Calculations on rutile MgF₂ ((001)-plane biaxial strain: -2%) with CHGNet 0.3.0 (machine-learned potential) yield a mean atomic volume of 11.0 Å3/atom. In the lab, unstrained MgF2 (P42/mnm) shows a volume of 10.73 Å³/atom (diffraction).
With DFT-HSE06, we obtain for Zr₄NiPtGe₂Si₂ [Cm] a mean atomic volume of 16.8 Å3/atom.
Calculations on VMo2Mn6Si3 [C2/m] with HISS yield a mean atomic volume of 11.3 Å3/atom.
Calculations on Mg2WO5 [Cmcm] with PET-OMat-S (machine-learned potential) yield a mean atomic volume of 12.6 Å3/atom.